First-principles data

M06-2X gives monoclinic AuSbO₂ (space group P2₁/m) a calculated band gap of 5.1 eV.
GW (G0W0@r2SCAN) predicts that monoclinic Sr₂Ca₄TeSe₅ (space group C2) (+1.12% shear, axes [100] and [010]) has a calculated band gap of 3.6 eV.
HSE06 predicts that tetragonal CsBaP (space group P4/nmm) has a calculated band gap of 1.5 eV.
HSE06 predicts that cubic PtSTe (space group F4̄3m) has a calculated band gap of 1.1 eV.
PBEsol gives Sc2S (space group P-3m1) (on the lattice of Sc2Se) a calculated band gap of 0.0 eV.
PBEsol+DMFT predicts that trigonal ZnNbF₆ (space group P312) (under biaxial strain of +2.4% in the (0001) plane, other dimensions fixed) has a calculated band gap of 1.1 eV.
HSE06 gives Ag2PbO2 (space group C2/c) (-2.4% biaxial strain in the (010) plane) a calculated band gap of 2.2 eV.
BLYP+D3 predicts that rhombohedral Hg₅S₂Se₃ (space group R3m) (with the lattice vectors of Cd₅S₂Se₃) has a calculated band gap of 0.0 eV.
TASK gives hexagonal AuCuGa₂O₄ (space group P6̄m2) a calculated band gap of 1.2 eV.
optB88-vdW gives tetragonal CuCd₂GaTe₄ (space group I4̄2m) a calculated band gap of 0.2 eV.
HSE06 predicts that trigonal actinium oxide (space group P3̄m1) (pressure: 4 GPa) has a calculated band gap of 5.1 eV.
HSE06 predicts that hexagonal Y₃PdZn₃Si₂ (space group P6̄2m) has a calculated band gap of 0.0 eV.
LDA+SOC gives trigonal LiLuSTe (space group P3m1) a calculated band gap of 1.1 eV.
HSE06 gives Ti5Al2 (space group C2/m) a calculated band gap of 0.0 eV.
HSE06 gives tetragonal SrCuSeF (space group P4/nmm) (uniaxial [110] strain of +1%) a calculated band gap of 2.4 eV. As measured, SrCuSeF (P4/nmm) has a band gap of 2.8 eV (film, UV-vis-NIR optical transmission).
HSE06 predicts that monoclinic BaHfP₂O₈ (space group C2/m) (+1.5% [001] uniaxial strain, lateral dimensions fixed) has a calculated band gap of 6.8 eV.
PBEsol gives monoclinic YAuS₂ (space group P2/m) a calculated band gap of 0.8 eV.
r2SCAN+SOC gives rhombohedral Nb₄Rh (space group R3̄m) a calculated band gap of 0.0 eV.
MN12-L predicts that cubic rubidium hexafluorotantalate (space group Fm3̄m) (uniaxial [111] strain of +3%) has a calculated band gap of 7.6 eV.
DSH+SOC predicts that orthorhombic cesium tetrafluoroaurate (space group Immm) has a calculated band gap of 7.8 eV.
HSEsol predicts that cubic K₂LiAlH₆ (space group Fm3̄m) (+0.8% equibiaxial strain in (001)) has a calculated band gap of 3.3 eV.
optB86b-vdW+U predicts that rhombohedral MgZnSSe (space group R3m) (under biaxial strain of -2.4% in the (101̄0) plane, other dimensions fixed) has a calculated band gap of 2.2 eV.
rVV10 predicts that VSe2 (space group R3m) (at 1 GPa) has a calculated band gap of 0.0 eV.
HSE06 gives monoclinic ruthenium monosilicide (space group C2/m) a calculated band gap of 0.0 eV. In the lab, RuSi (P213) shows a band gap of 0.31 eV (activated resistivity).
r2SCAN predicts that tetragonal V₂Cr₃ (space group I4/mmm) (+1% equibiaxial strain in (110)) has a calculated band gap of 0.0 eV.
M06-SX predicts that cubic W₃Cr (space group Pm3̄n) has a calculated band gap of 0.0 eV.
M06-2X gives trigonal NaGeP (space group P3m1) a calculated band gap of 3.2 eV.
PBEsol+DMFT predicts that trigonal Ti₃VC₂Sn₂ (space group P3m1) has a calculated band gap of 0.0 eV.
LDA gives trigonal ZrSn₂S₃Se₃ (space group P3m1) (with the lattice vectors of ZrPt₂S₃Se₃) a calculated band gap of 0.0 eV.
GW (G0W0@PBE) gives tetragonal K₂HgSe₂ (space group I4/mmm) a calculated band gap of 3.3 eV.
revTPSS gives tetragonal TiSi₄C₅ (space group I4̄) (under biaxial strain of +3.6% in the (001) plane, other dimensions fixed) a calculated band gap of 1.8 eV.
TASK gives Ga3AlN4 (space group Cm) a calculated band gap of 1.4 eV. Measurements on Al0.25Ga0.75N (alloy) find an optical gap of 4.2 eV (film, nanostructure, 10 K, approximate absorption edge, waveguide layer in GaN quantum dot heterostructure, photoluminescence excitation).